{"compound": "B2Cu2S2SeTe", "space_group": "C2, #5", "method": "MACE-MPA-0 (machine-learned potential)", "E_form [eV per atom]": -0.09}
{"compound": "RuNi3Cu4", "space_group": "Cmm2", "method": "HSE", "magnetic moment [μ_B/atom]": 0.53}
{"compound": "CoFeGaV", "space_group": "F-43m, #216", "system": "+1.6% uniaxial strain along [001], other dimensions held", "method": "GGA-PBEsol", "magnetic moment [μ_B/atom]": 0.24}
{"compound": "NiPt2Zn", "space_group": "Pmmm, #47", "system": "spins ferromagnetic", "method": "GGA-PBEsol", "mean atomic volume [Å³ per atom]": 13.4}
{"compound": "MnNi3Pt2", "space_group": "Pmmm, #47", "method": "GGA-PBEsol", "remark": "doubtful", "magnetic moment [μ_B/atom]": 0.79}
{"compound": "Ag4Zn3", "space_group": "I4/mmm", "method": "MACE-MPA-0 (machine-learned potential)", "remark": "doubtful: it relaxed to a cell whose proportions differ from the given one's by over 8%", "Voigt–Reuss–Hill shear modulus [GPa]": 19.91, "Young's modulus (Voigt–Reuss–Hill average) [GPa]": 54.97, "stiffness matrix element C11 [GPa]": 110.4, "stiffness matrix element C12 [GPa]": 50.88, "stiffness matrix element C13 [GPa]": 73.51, "stiffness matrix element C33 [GPa]": 78.15}
{"compound": "LaErCu2Si2", "space_group": "P-3m1", "method": "HISS", "computed Eg [eV]": 0.00}
{"compound": "Ta3Nb2VAs3P3", "space_group": "C2", "system": "+1.5% uniaxial strain along [001]", "method": "PET-OMat-S (machine-learned potential)", "mean atomic volume [Å³ per atom]": 16.7}
{"compound": "C18H12Br4", "space_group": "P-1, #2", "system": "+2.4% biaxial strain in the (001) plane", "method": "HSE06+D3", "mean atomic volume [Å³ per atom]": 13.7}
{"compound": "Ba2BiCl", "space_group": "R-3m, #166", "method": "HSE", "stiffness matrix element C33 [GPa]": 20.76, "stiffness matrix element C44 [GPa]": 12.54, "ν_VRH": 0.271, "polycrystalline P-wave velocity [km s⁻¹]": 2.563, "polycrystalline shear wave velocity [km s⁻¹]": 1.437, "Debye temperature from elastic wave velocities [K]": 137.6}
{"compound": "CoFeMnNi", "space_group": "P2/m, #10", "method": "GGA-PBEsol", "remark": "not the ground state", "mean atomic volume [Å³ per atom]": 10.4}
{"compound": "GeN4O2SnTi8", "space_group": "Imm2, #44", "system": "-3.6% biaxial strain in the (001) plane", "method": "PET-MAD-S 1.6 (machine-learned potential)", "strain energy [meV per atom]": 31.04, "mean in-plane normal stress in the tension-positive convention [GPa]": -12.65}
{"compound": "C2H6Cl5TaTe", "space_group": "Cmc21", "method": "r²SCAN+rVV10", "remark": "doubtful", "average electron effective mass [mₑ]": 4.91}
{"compound": "Co3Ge4Ni5", "space_group": "P3m1, #156", "method": "GGA-PBEsol", "E_form [eV per atom]": -0.28}
{"compound": "Hf2S7Sr3", "space_group": "I4/mmm, #139", "method": "HSE", "E_form [eV per atom]": -1.94}
{"compound": "BaZrPd2Sb2", "space_group": "P-3m1", "method": "MS-PBEl", "DOS within ~0.2 eV of EF [states/eV per atom]": 0.492}
{"compound": "AgAsLi2S3Se", "space_group": "Cm, #8", "system": "+2.4% biaxial strain in the (100) plane", "method": "GLLB-SC", "computed Eg [eV]": 2.60}
{"compound": "beta-sodium azide", "method": "rMS-RPBEl", "average electron effective mass [mₑ]": 1.56}
{"compound": "C6H28N6S6Sn2", "space_group": "P-1, #2", "method": "PBEsol+D3", "remark": "doubtful: it includes the strain energy of another functional's geometry", "E_form [eV per atom]": -0.35}
{"compound": "CdPbS4Sn2", "space_group": "Imma, #74", "method": "GGA-PBEsol", "E_form [eV per atom]": -0.48}
{"compound": "C4CrSiTi2", "space_group": "P3m1, #156", "method": "MS1", "magnetic moment [μ_B/atom]": 0.25}
{"compound": "Ni2PtTa", "space_group": "P4/mmm, #123", "method": "RPA@PBEsol", "remark": "doubtful: it includes the strain energy of another functional's geometry", "E_form [eV per atom]": -0.36}
{"compound": "Al3Mg", "space_group": "I4/mmm, #139", "system": "on the lattice of VAl3", "method": "HSEsol", "computed Eg [eV]": 0.00}
{"compound": "CrN3Ti2", "space_group": "I4/mmm, #139", "method": "OFR2", "E_form [eV per atom]": -1.57}
{"compound": "I4MgV", "space_group": "C2/m, #12", "system": "spins 120° spiral", "method": "LDA", "computed Eg [eV]": 0.88}
{"compound": "Ru3Mo4", "space_group": "I4/mmm", "method": "r²SCAN", "calculated density [g/cm³]": 10.85, "mean nearest-neighbour (NN) spacing [Å]": 2.632, "a [Å]": 3.148, "c [Å]": 21.21, "mean bond length between the Ru site and its 8 nearest neighbours [Å]": 2.714}
{"compound": "HfTi2Al2N5", "space_group": "R-3m", "method": "PET-OMat-S (machine-learned potential)", "wavenumber of the lowest-lying optical phonon at the Brillouin zone centre (negative if imaginary) [cm-1]": 97.23}
{"compound": "Ge4Ir2Pt", "space_group": "R-3m, #166", "method": "GGA-PBEsol", "computed Eg [eV]": 0.00}
{"compound": "TiS2", "space_group": "P63/mmc", "experiment": "TiS2 (P-3m1): density = 3.28 g/cm³", "method": "r²SCAN+D3(BJ)", "calculated density [g/cm³]": 3.222, "mean nearest-neighbour (NN) spacing [Å]": 2.435, "a [Å]": 3.331, "c [Å]": 12.01, "shortest Ti–X distance (X any atom) [Å]": 2.435}
{"compound": "AuCl3 (gold(III) chloride)", "space_group": "P21/c, #14", "experiment": "volume = 26.81 Å³/atom (diffraction)", "method": "r²SCAN+D3(BJ)", "mean atomic volume [Å³ per atom]": 25.9}
{"compound": "CH2ClI", "space_group": "Pna21", "system": "-1% biaxial strain in the (001) plane", "experiment": "CH2ClI (Pna21): a = 7.967, b = 4.87, c = 21.351 Å (180 K, diffraction, on the paper's own axes)", "method": "r²SCAN+D3(BJ)", "a [Å]": 7.926, "b-axis lattice constant [Å]": 4.601, "c [Å]": 21.50, "calculated density [g/cm³]": 2.989, "mean nearest-neighbour (NN) spacing [Å]": 1.435, "shortest Cl–neighbor distance in the first coordination shell [Å]": 1.767}
{"compound": "MgCd3Zn2S6", "space_group": "P3m1", "system": "-3% biaxial strain in the (11-20) plane", "method": "HSE", "a [Å]": 3.970, "c [Å]": 19.23, "calculated density [g/cm³]": 4.203, "mean nearest-neighbour (NN) spacing [Å]": 2.414, "shortest Cd–neighbor distance in the first coordination shell [Å]": 2.493, "distance from cadmium to the furthest atom in its first coordination sphere [Å]": 2.519}